Formula, Symmetry, Case, measured, Method, Remark, Result
CO4W, "F-43m, No. 216", at 1.5 GPa, -, MACE-MPA-0 (machine-learned potential), -, V/N 17.6 Å³/atom
C3Hf3NTi, "R3m, No. 160", -, -, PBEsol, -, V/N 11.5 Å³/atom
CdInAlO4, R3m, -, -, r2SCAN, -, V/N 12.2 Å³/atom
hcp Co, P63/mmc, -, saturation moment per atom 1.7 μB (bulk), r2SCAN, -, magnetization M 1.80 μ_B/atom
TiCoGe, P-62m, +0.75% biaxial strain in the (0001) plane, -, PBE, "doubtful: the average over energy may be far from the value at the Fermi level itself, and can even change the other way", density of states within about 0.2 eV of the Fermi energy 0.817 states/eV per atom; degree of spin polarisation around EF 14.30 %
lanthanum hexaboride, "Pm-3m, No. 221", -, -, PBEsol, -, softest optical mode frequency at q = 0 (negative if unstable) 185.2 1/cm
Al4BaGe4Zr, "P2/m, No. 10", -, -, PBE, -, density of states within about 0.2 eV of the Fermi energy 0.435 states/eV per atom
As2Ga2In3P3, "Imm2, No. 44", +1.5% isotropic strain within the (010) plane, -, SevenNet-0 (machine-learned potential), -, V/N 25.7 Å³/atom
LiMn2O4Sc, "P4/nmm, No. 129", -, -, r2SCAN, -, magnetization M 0.00 μ_B/atom
GeO5W, "I4mm, No. 107", at 6 GPa, -, PBEsol, -, V/N 15.4 Å³/atom
ordered GeS0.5Se0.5, "Pm, No. 6", +1% isotropic strain within the (001) plane, "unstrained GeS0.5Se0.5 (alloy, Pnma): smallest direct gap 1.38 eV (polarised absorption and photoreflectance)", r2SCAN+rVV10, -, computed smallest direct gap 1.338 eV
InVP2I2, P-6m2, -, -, LDA, -, density of states within about 0.2 eV of the Fermi energy 0.458 states/eV per atom
ClIO2Rb6, "P4/mmm, No. 123", -, -, MACE-MPA-0 (machine-learned potential), -, bulk elastic modulus 19 GPa
InGa4AsSb4, R3m, +1% biaxial strain in the (11-20) plane, -, PBE, -, V/N 30.4 Å³/atom
CuPt-ordered In2AsSb, R3m, -, -, LDA, -, V/N 30.9 Å³/atom
ordered Sn0.5Ge0.5O2, "Cmmm, No. 65", under uniaxial strain of +2.4% in the [010] direction, -, r2SCAN, without LO-TO splitting, highest optical phonon frequency at Γ 785 1/cm
BaBiFeO6Sr, "F-43m, No. 216", -, -, PBE, not the ground state; doubtful, density of states within about 0.2 eV of the Fermi energy 0.073 states/eV per atom; degree of spin polarisation around EF -70.77 %
stishovite (SiO2), P42/mnm, -, "optical gap 8.75 eV (single crystal, 290 K, optical absorption threshold)", PBE0, -, computed band gap 8.35 eV
Ag5NiSn2, "Pm, No. 6", +3.6% isotropic strain within the (100) plane, -, PBE, -, density of states within about 0.4 eV of the Fermi energy 0.401 states/eV per atom
AlZn, "R-3m, No. 166", -, -, PBE+D3, -, density of states within about 0.2 eV of the Fermi energy 0.300 states/eV per atom; mean Fermi speed 14.66 10⁵ m/s
ordered AlP0.8As0.2, "I-4, No. 82", under uniaxial strain of +1.2% in the [001] direction, -, GFN1-xTB (tight binding), -, energy difference ΔE with respect to the unstrained lattice 0.633 meV/atom; longitudinal stress in uniaxial tension (+) or compression (−) 0.798 GPa
Cs4BiNbCl12, R-3m, -, -, PBE, doubtful, CBM effective mass 5.09 m₀
TiCo2Al, P4/mmm, +2% biaxial strain in the (001) plane, -, SevenNet-l3i5 (machine-learned potential), -, energy difference ΔE with respect to the unstrained lattice 4.756 meV/atom; average in-plane stress (σxx + σyy)/2 (tensile > 0) 3.117 GPa
Ga8As7P, P3m1, -1.6% biaxial strain in the (0001) plane, -, PBE+D3, -, computed band gap 0.64 eV